Computed values

PBEsol predicts that Si: the Si(001) surface with 1 Cl and 2 F added, and 1 Si removed, structure 5e0a46 has an energy from the start of 0.02 eV.
r2SCAN predicts that Hf2CS MAX phase has a density of 11.21 g/cm³, a cohesive energy of 7.31 eV/atom and a states at Fermi level of 0.144 per eV per atom.
r2SCAN+rVV10 predicts that Cd1 I2 O4 Pb4 (space group C2/m) has a formation energy of -1.2 eV/atom.
HSE06 gives Ra2ZnAs2 (space group Ibam) a calculated least direct gap of 1.41 eV.
r2SCAN+D4 gives germanium selenide (space group Pmn21) a formation energy of -0.2 eV/atom. Measurements on GeSe (Pnma) find a formation enthalpy of -50.3 kJ/mol (298.15 K, fluorine combustion calorimetry).
r2SCAN gives zinc aluminate spinel a volume of 9 Å³/atom. In experiments on ZnAl2O4 (Fd-3m), the volume is 9.44 Å³/atom (diffraction).
r2SCAN gives the Cu2 Si2 Tm1 (112) surface (space group I4/mmm) a work function of 4.5 eV.
r2SCAN+rVV10 predicts that the Bi3 Ni1 (101) surface (space group Pnma) (spin polarization neglected) has a work function of 3.8 eV.